DFT results

NbZr5C6 (P-3m1) by PET-OMAD-S (machine-learned potential) (remark: without LO-TO splitting) -> maximum zone-center phonon frequency (no LO-TO splitting) 675 cm⁻¹
β-PbO2, uniaxially strained by -0.75% along [100] by r²SCAN (remark: without LO-TO splitting) -> maximum zone-center phonon frequency (no LO-TO splitting) 641 cm⁻¹ [experimental value: unstrained PbO2 (P42/mnm): highest zone-centre phonon = 653 cm⁻¹ (Raman)]
SnGeTe (P4/nmm) by MACE-MPA-0 (machine-learned potential) (remark: without LO-TO splitting) -> maximum zone-center phonon frequency (no LO-TO splitting) 118 cm⁻¹
Ta2W3CN4 (P-6m2) by PET-OMat-S (machine-learned potential) (remark: without LO-TO splitting) -> maximum zone-center phonon frequency (no LO-TO splitting) 704 cm⁻¹
Ta3Ga (P4/mmm) by GGA-PBEsol (remark: without LO-TO splitting) -> maximum zone-center phonon frequency (no LO-TO splitting) 206 cm⁻¹
SrCaZn (P4/nmm) by PET-MAD-S 1.6 (machine-learned potential) (remark: without LO-TO splitting) -> maximum zone-center phonon frequency (no LO-TO splitting) 210 cm⁻¹
SrZnGa2Sn (Imm2) by SevenNet-l3i5 (machine-learned potential) (remark: without LO-TO splitting) -> maximum zone-center phonon frequency (no LO-TO splitting) 197 cm⁻¹
Sn5Pb4Si3 (P3m1) by GGA-PBEsol (remark: without LO-TO splitting) -> maximum zone-center phonon frequency (no LO-TO splitting) 308 cm⁻¹
AgTeF6 (Fm-3m) by PET-MAD-S 1.6 (machine-learned potential) (remark: without LO-TO splitting) -> maximum zone-center phonon frequency (no LO-TO splitting) 453 cm⁻¹
Ba2MgSi (Amm2) by SevenNet-0 (machine-learned potential) (remark: without LO-TO splitting) -> maximum zone-center phonon frequency (no LO-TO splitting) 229 cm⁻¹
Zn2GeSiN4 (I-42m) by PET-OMat-S (machine-learned potential) (remark: without LO-TO splitting) -> maximum zone-center phonon frequency (no LO-TO splitting) 758 cm⁻¹
GdCoSi (P4/nmm) by r²SCAN (remark: without LO-TO splitting) -> maximum zone-center phonon frequency (no LO-TO splitting) 372 cm⁻¹
GaAlNP (P3m1) by HSE (remark: without LO-TO splitting) -> maximum zone-center phonon frequency (no LO-TO splitting) 743 cm⁻¹
MgCuO2 (P4/mmm) by BLYP (remark: without LO-TO splitting) -> maximum zone-center phonon frequency (no LO-TO splitting) 667 cm⁻¹
RbAlAsH (P3m1) by optPBE-vdW (remark: without LO-TO splitting) -> maximum zone-center phonon frequency (no LO-TO splitting) 1590 cm⁻¹
InAlSb2 (R3m), -0.8% uniaxial strain along [11-20] by GGA-PBEsol (remark: without LO-TO splitting) -> maximum zone-center phonon frequency (no LO-TO splitting) 314 cm⁻¹